LaH2F [P6/mmm, No. 191], uniaxial strain ∥ [11-20]: +1% / PBEsol / mean transverse strain -0.154 %
yttrium nickel boride Y3NiB7 [Cmcm, No. 63] / PBE / lattice constant a 3.426 Å / lattice constant b 15.75 Å / lattice constant c 9.345 Å
GdOI [Fddd, No. 70] / PBE+U / formation energy -2.54 eV per atom
indium tungsten oxide InWO3 [Pm-3m, No. 221], R3c before relaxation / PET-OMat-S (machine-learned potential) / volume 13.5 Å³ per atom
titanium oxide TiO2 [Pnma, No. 62] / PBE / volume 17.0 Å³ per atom; vs measured: TiO2 (P42/mnm): volume 10.41 Å³/atom (diffraction)
Y2ScInN4 [P2/m], -0.8% biaxial strain in the (001) plane / PBEsol (remark: without LO-TO splitting) / highest zone-center phonon 581 cm⁻¹
bismuth manganese oxide BiMnO3 [R3m, No. 160] / LDA+U / magnetic moment 0.80 μB per atom; vs measured: BiMnO3 (phase not stated): saturation moment per atom 0.72 μB (polycrystal, bulk)
Li4AuInGe2 [R-3m] / PBE / formation energy -0.32 eV per atom
BiVSe4 [P21/m], started as P21 / PBE+D3(BJ) / hole mass (harmonic mean over directions) 0.635 m_e / energy relative to the Cmcm structure -27.15 meV/atom
LuYO2F2 [R3m, No. 160] / HSE06 / computed band gap 6.86 eV
hafnium titanium tantalum nitride HfTiTaN3 [P-3m1, No. 164], P-3m1 ordered phase, 33% dissimilar pairs / MACE-MPA-0 (machine-learned potential) / volume 10.7 Å³ per atom
intermetallic Y2Pt8GaAl [Cmmm, No. 65] / PET-OMat-S (machine-learned potential) / shear modulus (Hill average) 51.64 GPa / Young's modulus (Hill average) 140.0 GPa
L12 ZrRh3 / PBEsol (remark: without LO-TO splitting) / highest zone-center phonon 215 cm⁻¹
AlB2-type NbB2 [P6/mmm, No. 191], uniaxial strain ∥ [0001]: -1% / PBEsol / lattice constant a 3.103 Å / lattice constant c 3.259 Å / density 6.999 g/cm³ / mean distance to the nearest neighbour 2.002 Å / shortest distance from Nb to its first shell of neighbours 2.422 Å / longest distance from Nb to its first shell of neighbours 2.422 Å; vs measured: unstrained NbB2 (AlB2 type (C32), P6/mmm): a = 3.089, c = 3.303 Å (ideal composition, X-ray diffraction); unstrained NbB2 (ε, hexagonal, P6/mmm): density 7 g/cm³ (theoretical density from lattice)
tetragonal SrZrO3 [I4/mcm] / r²SCAN / formation energy -3.64 eV per atom; vs measured: SrZrO3 (Pnma): formation enthalpy -1767.3 kJ/mol (298 K)
ReWS2Se2 [P-6m2] / PBE+D3(BJ) / density of states at the Fermi level 0.406 states/eV per atom